Compound & Space group & System & Functional & Remark & Result & observed \\
\hline
scheelite-type sodium rhenate(VII) & - & - & GGA-PBEsol & - & harmonic mean of the directional hole effective masses 3.108 m₀ & - \\
Li2TaNbO6 & C2 & -0.75% biaxial strain in the (001) plane & HSE06@PBE & - & calculated VBM–CBM gap 5.63 eV & - \\
hcp lanthanum metal & - & +3% biaxial strain in the (0001) plane & r²SCAN & doubtful & mean density of states in a window of roughly ±0.2 eV centred on EF 1.474 states/eV per atom & - \\
2H-tungsten(IV) selenide & P63/mmc & +1% biaxial strain in the (0001) plane & PET-OMat-S+D3(BJ) (machine-learned potential) & - & cell volume per atom 20.3 Å³/atom & unstrained WSe2 (P63/mmc): volume = 20.26 Å³/atom (diffraction) \\